{"formula": "HfCu4Al", "sg": "F-43m", "case": "Au substituting for Cu, 1 in 16", "xc": "mBEEF", "remark": "doubtful: it includes the strain energy of another functional's geometry", "ΔE_sub [eV]": -0.2}
{"formula": "Cu7Sn", "sg": "Fm-3m", "case": "neutral Cu vacancy (next to 10 Cu and 2 Sn), 32-atom cell", "xc": "PBEsol", "electronic density of states near the Fermi level (within about 0.4 eV) [states/eV per atom]": 0.308}
{"formula": "Ni2Cu3AlIn4", "sg": "Cm", "xc": "PBEsol", "electronic density of states near the Fermi level (within about 0.4 eV) [states/eV per atom]": 0.327, "mixing energy relative to Ni2Cu3Al5 and Ni2Cu3In5 in the Cm structure [meV per atom]": 7.289}
{"formula": "TaIr3", "sg": "#166", "xc": "r²SCAN", "calculated bandgap [eV]": 0.0}
{"formula": "indium sulfide(11-20) surface", "sg": "#167", "case": "6.6 Å film", "xc": "HSE06", "surface energy [J/m²]": 0.4}
{"formula": "Ca2Pd6As3", "sg": "#189", "xc": "PBEsol", "bulk modulus B0 [GPa]": 112}
{"formula": "MgNi6AsP3", "sg": "#38", "xc": "r²SCAN", "volumetric mass density [g/cc]": 6.770, "mean NN distance [Å]": 2.290, "a-axis lattice constant [Å]": 3.447, "b-axis length [Å]": 6.732, "cell parameter along the c axis [Å]": 11.50, "average distance from As to its 6 nearest neighbors [Å]": 2.399}
{"formula": "strontium orthostannate", "sg": "#138", "case": "C atom occupying an O lattice site (site 1 of 3), 1 in 16", "xc": "r²SCAN", "total spin magnetic moment of the cell [Bohr magnetons]": 2, "maximum local spin moment [Bohr magnetons]": 1.224}
{"formula": "strontium titanate", "sg": "#167", "case": "Ba atom occupying a Sr lattice site, 1 in 8", "xc": "LDA", "remark": "doubtful: it includes the strain energy of another functional's geometry", "ΔE_sub [eV]": 0.4}
{"formula": "ordered Hf0.75Ti0.25S0.5Se1.5", "sg": "#156", "case": "Bi atom occupying a Se lattice site (site 4 of 6), 1 in 18", "xc": "HSE06+D3(BJ)", "calculated occupied-unoccupied gap [eV]": 0.000}
{"formula": "Sr3Cu2In4(110) surface", "sg": "#12", "case": "8.6 Å film", "xc": "r²SCAN", "remark": "doubtful: the cells may differ in a second way, such as a distortion that only some of them made, so their differences needn't come from the stated change", "work function φ [eV]": 3.1}
{"formula": "WTiSiC3", "sg": "P3m1", "case": "(11-20) surface, 9.5 Å film", "xc": "r²SCAN", "mean NN distance [Å]": 1.919, "film thickness t from the outermost nuclear positions [Å]": 8.164, "minimum interatomic distance [Å]": 1.775}
{"formula": "EuHfS3", "sg": "#62", "xc": "HSE06", "remark": "doubtful", "calculated bandgap [eV]": 1.0}
{"formula": "LaRhGa3", "sg": "#107", "case": "neutral La antisite on the Ga site (5-fold site), 25-atom cell", "xc": "r²SCAN+D3(BJ)-ATM", "electronic density of states near the Fermi level (within about 0.4 eV) [states/eV per atom]": 0.517}
{"formula": "VSiSb", "sg": "P4/nmm", "case": "(100) surface, 3.5 Å film", "xc": "PBEsol", "net magnetization [μB/atom]": 0.5}
{"formula": "Cu2ZnSnSe2Te2", "sg": "#42", "xc": "LDA", "electronic density of states near the Fermi level (within about 0.4 eV) [states/eV per atom]": 0.194}
{"formula": "CaHfPd6", "sg": "#123", "xc": "r²SCAN", "electronic density of states near the Fermi level (within about 0.4 eV) [states/eV per atom]": 0.519}
{"formula": "Ca4YIn5", "sg": "P4/mmm", "xc": "r²SCAN", "volume [Å³/atom]": 28}
{"formula": "ordered HfZr0.5Ti0.5N(010) surface", "sg": "#38", "case": "3.7 Å film", "xc": "HSE06", "remark": "doubtful: it includes the strain energy of another functional's geometry", "surface energy [J/m²]": 2.4}
{"formula": "YRuO3(100) surface", "sg": "#62", "case": "8.7 Å film", "xc": "PBEsol", "calculated bandgap [eV]": 0.0, "observed": "bulk YRuO3 (Pnma): band gap 0.07 eV (temperature dependence of resistivity)"}
{"formula": "zinc molybdate", "case": "Cd atom occupying a Zn lattice site in a sheet, 1 in 6", "xc": "HSE06", "remark": "doubtful", "ionisation energy [eV]": 8.6}
{"formula": "ordered Hf0.75Zr0.25S2", "sg": "#166", "case": "nanosheet, 2 layers", "xc": "rev-vdW-DF2", "cleavage energy Ecl [J/m²]": 0.3}
{"formula": "ordered K0.5Na0.5NbO3", "sg": "#6", "case": "Cl atom occupying an O lattice site (site 1 of 6), 1 in 24", "xc": "PBEsol", "remark": "doubtful", "ΔE_sub [eV]": 2.1}
{"formula": "InSeS", "sg": "#14", "case": "Hg atom occupying an In lattice site, 1 in 8", "xc": "HSE06", "calculated largest gap near EF [eV]": 1.564, "calculated occupied-unoccupied gap [eV]": 0.000}
{"formula": "In3Se4", "sg": "#166", "xc": "rVV10", "volume [Å³/atom]": 26}
{"formula": "AuCuSi", "sg": "F-43m", "case": "neutral O interstitial, 24-atom cell", "xc": "LDA", "electronic density of states near the Fermi level (within about 0.4 eV) [states/eV per atom]": 0.333}
{"formula": "La6AlSb2", "sg": "P-62m", "case": "(10-10) surface, 22.0 Å film", "xc": "r²SCAN+D3(BJ)", "electronic density of states near the Fermi level (within about 0.2 eV) [states/eV per atom]": 1.280}
{"formula": "ordered Sn0.4Ge0.3Si0.3", "sg": "#8", "case": "Bi atom occupying a Ge lattice site (site 1 of 3), 1 in 9", "xc": "PBEsol", "a-axis lattice constant [Å]": 7.356, "b-axis length [Å]": 4.253, "cell parameter along the c axis [Å]": 17.43, "average of the 4 shortest interatomic distances from the doping site [Å]": 2.824, "lattice volume change on a per-atom basis [%]": 2.328}
{"formula": "Mg2MnCdS2Te2", "sg": "#8", "xc": "TASK", "maximum local spin moment [Bohr magnetons]": 4.556}
{"formula": "Ca2Ni4ZnP3", "sg": "#115", "case": "neutral interstitial C, 30-atom cell, from the pure elements", "xc": "PET-OMAD-S (machine-learned potential)", "E_form [eV]": 2.2}
{"formula": "Sn2Si7C3", "sg": "Cm", "xc": "HSE06", "electronic density of states near the Fermi level (within about 0.4 eV) [states/eV per atom]": 0.119}
{"formula": "Ca2LuSbO6", "sg": "R-3", "xc": "PBEsol+D3", "calculated direct band gap [eV]": 3.845}